Calculated properties

Compound; Symmetry; System; Theory; Remark; Result; experimental value
Fe₇InN₂; #123; -; PBEsol; -; "spin polarization around the Fermi energy -44.93 %; largest atomic spin magnetic moment 2.814 Bohr magnetons"; -
PrNi₅; #191; +0.8% biaxial strain parallel to (0001); PBEsol; doubtful; "spin polarization around the Fermi energy 78.84 %; largest atomic spin magnetic moment 1.711 Bohr magnetons; strain energy per atom -43.93 meV atom⁻¹"; -
Ce2Ir3PdSi4; P-4m2; -; r2SCAN; -; "spin polarization around the Fermi energy 28.27 %; largest atomic spin magnetic moment 0.697 Bohr magnetons"; -
Au₂Cu₂O₃; #141; using the Ag₂Cu₂O₃ cell parameters; PBEsol; -; spin polarization around the Fermi energy 4.45 %; -
Ni₄Au₅; #139; -; mBEEF; doubtful; spin polarization around the Fermi energy -59.86 %; -
NbCu₇; #225; +1.6% biaxial strain parallel to (001); r2SCAN; -; spin polarization around the Fermi energy 35.95 %; -
AcMnTeO6; P312; -; LAK; -; "spin polarization around the Fermi energy 100 %; largest atomic spin magnetic moment 3.788 Bohr magnetons"; -
Ta₂WVTe₈; #156; +0.8% biaxial strain parallel to (0001); rev-vdW-DF2; -; "spin polarization around the Fermi energy -5.89 %; largest atomic spin magnetic moment 0.906 Bohr magnetons; mean in-plane normal stress in the tension-positive convention 1.008 GPa"; -
Fe₃Sn₂Ge; #191; collinear up-up-down state; mTASK; -; "spin polarization around the Fermi energy 4.52 %; largest atomic spin magnetic moment 2.697 Bohr magnetons"; -
In₃TiSn₂O₆; #15; -; vdW-DF2; doubtful; "spin polarization around the Fermi energy -0.01 %; largest atomic spin magnetic moment 0.435 Bohr magnetons"; -
Mn2Ni3Au3; Pmmm; -; HSE06; doubtful; spin polarization around the Fermi energy -15.84 %; -
Y₂Ru₂O₇; #227; -2% biaxial strain parallel to (001); r2SCAN; -; "spin polarization around the Fermi energy -93.73 %; largest atomic spin magnetic moment 1.596 Bohr magnetons; mean in-plane normal stress in the tension-positive convention -7.415 GPa"; unstrained Y2Ru2O7 (cubic pyrochlore, Fd-3m): ordered moment = 1.36 μB (for Ru, neutron powder diffraction)
Ti₃Pd₂PtIn₃; #189; uniaxial [0001] strain of +2.4%; PBEsol; doubtful; "spin polarization around the Fermi energy 2.02 %; strain energy per atom 0.812 meV atom⁻¹"; -
Cr₃Fe; #63; -0.8% biaxial strain parallel to (001); MVS; doubtful; "spin polarization around the Fermi energy 43.70 %; largest atomic spin magnetic moment 2.436 Bohr magnetons"; -
BaMoF₆; #148; -; EV93; -; "spin polarization around the Fermi energy 100 %; largest atomic spin magnetic moment 1.773 Bohr magnetons"; -
ordered NdIn₀.₅Ga₀.₅; #123; using the La₂InGa cell parameters; PBEsol; -; "spin polarization around the Fermi energy 73.24 %; largest atomic spin magnetic moment 3.436 Bohr magnetons"; -
TiFe6Ge4Si2; P6/mmm; +3% uniaxial strain along [1-100]; HSE06; -; spin polarization around the Fermi energy 4.86 %; -
TiCuAgF₈; #156; pressurized to 12 GPa; r2SCAN; -; spin polarization around the Fermi energy -51.12 %; -
FePdS2; P-6m2; -2% uniaxial strain along [0001]; PBEsol; doubtful; "spin polarization around the Fermi energy -21.48 %; largest atomic spin magnetic moment 0.762 Bohr magnetons; spin-orbit-induced magnetic anisotropy energy (positive for an easy axis) -0.020 meV atom⁻¹; MAE density (easy axis if positive) -0.218 MJ/m³; uniaxial stress (tension positive) -7.410 GPa"; -
BaMgCo₅P₂; #123; -; optPBE-vdW; -; "spin polarization around the Fermi energy -49.94 %; largest atomic spin magnetic moment 1.379 Bohr magnetons"; -
RuCl₂F₆; #148; -; OFR2; -; "spin polarization around the Fermi energy 99.74 %; largest atomic spin magnetic moment 1.724 Bohr magnetons"; -
Co₂Ga₂Se₅; #164; using the Mn₂Ga₂Se₅ cell parameters; r2SCAN+rVV10; doubtful; spin polarization around the Fermi energy 67.86 %; -
Rb₂CsRuF₆; #225; -; PBEsol; -; "spin polarization around the Fermi energy -99.98 %; largest atomic spin magnetic moment 0.820 Bohr magnetons"; -
MnP₂Se₂; #164; -; LDA; doubtful; spin polarization around the Fermi energy -16.64 %; -
VRu₄Ge₃; #139; -; r2SCAN; doubtful; spin polarization around the Fermi energy 61.59 %; -
Sc₄MoIr₃; #139; -; r2SCAN; doubtful; "spin polarization around the Fermi energy -50.38 %; largest atomic spin magnetic moment 1.448 Bohr magnetons"; -
Pd₂Co₃Pt₂Ni; #119; -0.75% biaxial strain parallel to (100); r2SCAN; -; "spin polarization around the Fermi energy -64.61 %; largest atomic spin magnetic moment 2.237 Bohr magnetons; mean in-plane normal stress in the tension-positive convention -1.635 GPa"; -
TiAg₂Al; #123; -; PBEsol; doubtful; spin polarization around the Fermi energy 3.07 %; -
CeAuGe; #186; -2.4% biaxial strain parallel to (11-20); r2SCAN; -; "spin polarization around the Fermi energy 96.75 %; largest atomic spin magnetic moment 0.746 Bohr magnetons"; unstrained CeAuGe (P63mc): ordered moment = 1.05 μB (for Ce, 1.5 K, neutron powder diffraction)
MoS2; Pa-3; at 2 GPa; mBEEF; doubtful; spin polarization around the Fermi energy -14.44 %; -
Lu₂IrCo; #123; using the Sc₂IrCo cell parameters; revTPSS; doubtful; "spin polarization around the Fermi energy 32.96 %; largest atomic spin magnetic moment 0.636 Bohr magnetons"; -
BaNiBiO6; P312; -; PBEsol; -; "spin polarization around the Fermi energy -77.80 %; largest atomic spin magnetic moment 0.240 Bohr magnetons"; -